Computed values

When GaAlO3 in R32 (+2% biaxial strain in the (0001) plane) is calculated with PBEsol, the unit-cell parameter a is 4.994 Å, the unit-cell parameter c is 13.07 Å, the density is 5.108 g/cc, the average nearest-neighbor distance is 1.920 Å, the minimum first-shell coordination distance d_min of Al is 1.896 Å and the longest Al bond length in the first coordination shell is 1.998 Å.
We ran LDA on MoReTe4 in P-6m2 (at 4.5 GPa) and found that its magnetic moment is 0.0 μB per atom.
We ran revTPSS on Al1 B3 Sb4 in P-43m, No. 215 (+6.75% shear strain between [001] and [110]) and found that its strain energy E_s is 18.77 meV per atom and its stress in shear is 4.330 GPa.
We ran SCAN on Co2 Ni2 Ru1 Si10 in R3m, No. 160 and found that its volume per atom is 13 Å3/atom.
We ran r2SCAN on Ca1 Cd1 O2 in P-4m2, No. 115 (remark: doubtful) and found that its directionally averaged hole effective mass (harmonic mean) is 2.180 m₀.
When Cl1 Mn1 O3 Sr2 in P4/nmm, No. 129 (spins alternating (100) planes) is calculated with LDA, the volume per atom is 15 Å3/atom. Experimentally, Cl1 Mn1 O3 Sr2 (P4/nmm) has a volume of 15.54 Å³/atom (diffraction).
We ran PBE on Nb1 O4 W1 in Pmn2₁, No. 31 and found that its formation enthalpy is -2.2 eV per atom.
When Nb2 Zr1 in Fmmm, No. 69 is calculated with PBE, the volume per atom is 20 Å3/atom.
We ran MS2 on titanium(IV) sulfide in P-3m1, No. 164 and found that its DOS near E_F (about ±0.2 eV) is 0.087 states/eV per atom.
We ran PBE on a two-dimensional structure of Hf1 S1 Te1 (+1.5% biaxial strain in its plane) (remark: doubtful) and found that its IP is 5.5 eV.
We ran LDA on ordered Cd₀.₅Zn₀.₅S₀.₅Se₀.₅ in Pmm2, No. 25 and found that its θ_D from elastic constants is 251.8 K.
We ran PET-MAD-S 1.6 (machine-learned potential) on N4 Nb3 Zr1 in R-3m, No. 166 and found that its G_H is 86.91 GPa, its Young's modulus (Voigt–Reuss–Hill average) is 232.5 GPa, its elastic stiffness coefficient c11 is 351.2 GPa, its elastic stiffness coefficient c12 is 151.0 GPa, its elastic stiffness coefficient c13 is 209.5 GPa and its elastic stiffness coefficient c33 is 305.2 GPa.
When caesium hexafluorosilicate in Fm-3m, No. 225 is calculated with PBEsol (remark: without LO-TO splitting), the maximum zone-center phonon frequency (no LO-TO splitting) is 712 1/cm. As measured, Cs2SiF6 (Fm-3m) has a highest zone-centre phonon of 723 cm⁻¹ (powder, infrared absorption in Nujol mull).
We ran PBE0@PBE on ZrO2 in P42/nmc (+0.5% uniaxial strain along [110]) and found that its theoretical direct gap E_g,dir is 6.840 eV. Experimentally, ZrO2 (tetragonal, P42/nmc) has a smallest direct gap of 5.87 eV (film, nanostructure, 5 nm layers in Al2O3 nanolaminate, Al2O3 absorption subtracted, optical transmission and reflection).
We ran optB88-vdW on Ga1 In2 O6 Sc1 in R3, No. 146 and found that its theoretical direct gap E_g,dir is 2.229 eV.
When lithium indium oxide in R-3m, No. 166 (+1.5% uniaxial strain along [0001]) is calculated with GW (G0W0@PBE), the theoretical direct gap E_g,dir is 3.995 eV.
We ran HSEsol on ScInN2 in P4/mmm (-2% uniaxial strain along [110]) and found that its theoretical band gap is 1.7 eV.
When HfZr2TiO8 in C222 is calculated with r2SCAN, the volume per atom is 13 Å3/atom.
We ran SevenNet-l3i5 (machine-learned potential) on Mg3 O7 Zn4 in R3m, No. 160 (-1% biaxial strain in the (11-20) plane) and found that its volume per atom is 12 Å3/atom.
We ran PET-OMat-S (machine-learned potential) on α-quartz silicon dioxide in P3₁21, No. 152 (-0.5% biaxial strain in the (0001) plane) and found that its strain energy E_s is 0.201 meV per atom and its average of the two in-plane principal stresses (tension taken as positive) is -0.480 GPa.
When ordered Ga₀.₂Al₀.₈P₀.₈As₀.₂ in R3m, No. 160 (at 8 GPa) is calculated with PBEsol (remark: without LO-TO splitting), the maximum zone-center phonon frequency (no LO-TO splitting) is 507 1/cm.
When a two-dimensional structure of Bi2 Ge1 Te4 (+2% uniaxial strain along a shortest lattice vector) is calculated with r2SCAN, the theoretical direct gap E_g,dir is 0.639 eV.
We ran GW (G0W0@PBEsol) on niobia in I4/mmm, No. 139 and found that its theoretical band gap is 2.3 eV. Experiment gives Nb2O5 (Pbam) a band gap of 3.35 eV (powder, diffuse reflectance).
We ran r2SCAN on ordered Ga₀.₆In₀.₄Sb in R3m, No. 160 and found that its volume per atom is 31 Å3/atom.